Computed values

At the DFT-PBEsol level, Sc2AuIn in P4/mmm (at 1 GPa) shows a density of states within about 0.2 eV of the Fermi level of 0.797 states/eV per atom. At the PET-MAD-S 1.6 (machine-learned potential) level, L12 PdCu3 in Pm-3m shows an energy relative to the I4/mmm structure of -7.36 meV/atom. At the PET-MAD-S 1.6 (machine-learned potential) level, Rb₃LuBrCl₅ in P1 shows an energy of formation of -2.40 eV per atom. At the hybrid DFT (HSE06) level, w-BN (ε_[11-20] = -3%, uniaxial) shows a calculated smallest direct gap of 9.653 eV. In the lab, BN (hexagonal (h-BN), P63/mmc) shows a smallest direct gap of 6.4 eV (film, 300 K, photocurrent spectroscopy). According to DFT-PBEsol, NaLaSe₂ in R-3m has a lowest optical phonon at the zone centre (negative if imaginary) of 109.1 cm⁻¹, a mean lattice thermal conductivity at 300 K of 2.869 W/(m K), a lattice thermal conductivity across the c axis at 300 K of 3.671 W/(m K), a lattice thermal conductivity along the c axis at 300 K of 1.265 W/(m K) and a mean lattice thermal conductivity at 300 K with a single isotope of each element of 2.904 W/(m K). At the HISS level, B19 TiNi in Pmma shows a density of states within about 0.2 eV of the Fermi level of 0.387 states/eV per atom and a mean Fermi velocity of 4.776 10⁵ m/s. At the CHGNet 0.3.0+D3(BJ) (machine-learned potential) level, KLa2FeO6 in R-3 shows a lowest optical phonon at the zone centre (negative if imaginary) of 116.1 cm⁻¹. At the hybrid DFT (HSE06) level, Zr2VC2N in I4/mmm shows a net moment of 0.20 μB per atom. At the SevenNet-0 (machine-learned potential) level, Sr₄Cd₃AgIn₄ in Pm shows a volume of 29.5 Å³ per atom. According to vdW-DF3-opt2, MgAl₄As₄Se in R3m has a calculated smallest direct gap of 1.585 eV. According to DFT (r2SCAN), Ni5AuSn6 in R-3 (at 4 GPa) has a change in volume of -3.053 %. At the PET-MAD-S 1.6 (machine-learned potential) level, ZrTa₂CN₂ in I4mm (remark: without LO-TO splitting) shows a top optical phonon of 662 cm⁻¹. At the mBEEF level, Nb₃Au₂ in I4/mmm (-1.2% (001) biaxial strain) shows a density of states within about 0.2 eV of the Fermi level of 0.661 states/eV per atom, an energy relative to the unstrained cell of 4.954 meV/atom and a mean in-plane stress, positive in tension of -3.571 GPa. According to hybrid DFT (HSE06), Mg₂Cu₃Bi in R-3m has a calculated band gap of 0.00 eV. According to DFT (r2SCAN), Ag3PS4 in Pmn21 (-1% biaxial strain in the (100) plane) (remark: without LO-TO splitting) has a top optical phonon of 536 cm⁻¹. According to DFT-PBEsol, La₂Ru₂SiGe in Imma has a longitudinal speed of sound in a polycrystal of 4.168 km/s, a transverse speed of sound in a polycrystal of 2.295 km/s and an elastic Debye temperature of 275.6 K. According to DFT-PBEsol, TaCu₂ in Immm has a lowest optical phonon at the zone centre (negative if imaginary) of 116.2 cm⁻¹. At the DFT-PBEsol level, Ni2InAuSn2 in P-4m2 shows a volume of 18.5 Å³ per atom. At the DFT (LDA) level, MoRu₂Si in P4/mmm shows a calculated band gap of 0.00 eV. According to SevenNet-l3i5 (machine-learned potential), La2Ag2O5 in C2/m (-4.5% biaxial strain in the (100) plane, other dimensions held) has an energy relative to the unstrained cell of 56.71 meV/atom and a mean in-plane stress, positive in tension of -14.33 GPa. At the HSE06+D3 level, CuAlTe2 in Pm (at 0.5 GPa) (remark: doubtful) shows a calculated band gap of 1.41 eV. Experiment gives CuAlTe2 (I-42d) at ambient pressure a band gap of 2.06 eV (approximate). At the MACE-MPA-0 (machine-learned potential) level, Ti₂Ni₂GeSi in P4mm shows a lowest optical phonon at the zone centre (negative if imaginary) of 137.6 cm⁻¹. According to DFT (LDA), Mg2HgZnTe2Se2 in Pmm2 has a shear modulus (Hill average) of 16.34 GPa, a Young's modulus (Hill average) of 44.14 GPa, a highest zone-centre vibration of the computed cell of 284.3 cm⁻¹, an energy of mixing from Mg2HgZnTe4 and Mg2HgZnSe4 in the Pmm2 structure of 17.07 meV/atom, a Poisson's ratio (Hill average) of 0.351 and a longitudinal speed of sound in a polycrystal of 3.620 km/s. At the DFT (LDA) level, B₄P₃Sb in P3m1 (remark: without LO-TO splitting) shows a top optical phonon of 797 cm⁻¹.